Compound	Symmetry	Theory	Remark	Result	expt.
KNaFe2O4	Pc	GGA-PBE	-	max. atomic moment 3.19 μB; magnetisation μ0M 0.00 T; magnetic energy difference ΔE = E_other − EFM (lowest-energy other order) -634 meV per magnetic atom	-
Mn2RhS4	Imma, #74	r²SCAN+rVV10	-	max. atomic moment 3.98 μB; magnetisation μ0M 0.00 T; absolute value of the spin polarization at EF 0.0 %; magnetic energy difference ΔE = E_other − EFM (lowest-energy other order) -53 meV per magnetic atom	-
inverse spinel CuFe2O4	Imma, #74	HSE	-	max. atomic moment 3.99 μB; magnetisation μ0M 0.16 T; magnetic energy difference ΔE = E_other − EFM (lowest-energy other order) -143 meV per magnetic atom	CuFe2O4 (tetragonal spinel, I41/amd): saturation magnetisation = 0.17 T
Na4Cu3MnO10(O2)	Cm	r²SCAN	-	max. atomic moment 0.56 μB; magnetisation μ0M 0.08 T; absolute value of the spin polarization at EF 55 %; magnetic energy difference ΔE = E_other − EFM (lowest-energy other order) 1 meV per magnetic atom	-
Tl2VF6	C2/m, #12	r²SCAN+U	the magnetic order is undecided	max. atomic moment 0.79 μB; magnetisation μ0M 0.08 T; magnetic energy difference ΔE = E_other − EFM (lowest-energy other order) 0.0 meV per magnetic atom	-
SmMnCoSi2	I-4m2, #119	GGA-PBEsol	4f moments left out	max. atomic moment 1.69 μB; magnetisation μ0M 0.00 T; absolute value of the spin polarization at EF 0.0 %; magnetic energy difference ΔE = E_other − EFM (lowest-energy other order) -8 meV per magnetic atom	-
Ni6Sb2O11	P-1	r²SCAN+U	-	max. atomic moment 1.67 μB; magnetisation μ0M 0.00 T; magnetic energy difference ΔE = E_other − EFM (lowest-energy other order) -45 meV per magnetic atom	-
Ba2CoMoO6	Fm-3m	r²SCAN+U	-	max. atomic moment 2.64 μB; magnetisation μ0M 0.00 T; magnetic energy difference ΔE = E_other − EFM (lowest-energy other order) -9 meV per magnetic atom	ordered moment = 2 μB (for Co, 4 K, neutron diffraction)
RuNF2	C2221, #20	r²SCAN	-	max. atomic moment 0.31 μB; magnetisation μ0M 0.00 T; magnetic energy difference ΔE = E_other − EFM (lowest-energy other order) -2 meV per magnetic atom	-
NaGd3N2F4	P-3m1, #164	GGA-PBE	-	max. atomic moment 6.86 μB; magnetisation μ0M 0.00 T; magnetic energy difference ΔE = E_other − EFM (lowest-energy other order) -5 meV per magnetic atom	-
LiFeSi2O6	P21/c, #14	r²SCAN+U	-	max. atomic moment 3.98 μB; magnetisation μ0M 0.00 T; magnetic energy difference ΔE = E_other − EFM (lowest-energy other order) -7 meV per magnetic atom	-
CoSO4·H2O	C2/c	r²SCAN+U	-	max. atomic moment 2.63 μB; magnetisation μ0M 0.00 T; magnetic energy difference ΔE = E_other − EFM (lowest-energy other order) -6 meV per magnetic atom	-
FePa2O6	P42/mnm	r²SCAN+U	the magnetic order is undecided	max. atomic moment 3.53 μB; magnetisation μ0M 0.00 T; magnetic energy difference ΔE = E_other − EFM (lowest-energy other order) 0.0 meV per magnetic atom	-
Ba2VO4	I4/mmm, #139	r²SCAN+U	-	max. atomic moment 0.78 μB; magnetisation μ0M 0.00 T; magnetic energy difference ΔE = E_other − EFM (lowest-energy other order) -51 meV per magnetic atom	-
Ba2EuTaO6	R-3, #148	r²SCAN	-	max. atomic moment 5.92 μB; magnetisation μ0M 0.45 T; magnetic energy difference ΔE = E_other − EFM (lowest-energy other order) 2 meV per magnetic atom	-
CsCoWCl6	Pmma, #51	r²SCAN+U+rVV10	-	max. atomic moment 2.67 μB; magnetisation μ0M 0.00 T; magnetic energy difference ΔE = E_other − EFM (lowest-energy other order) -193 meV per magnetic atom	-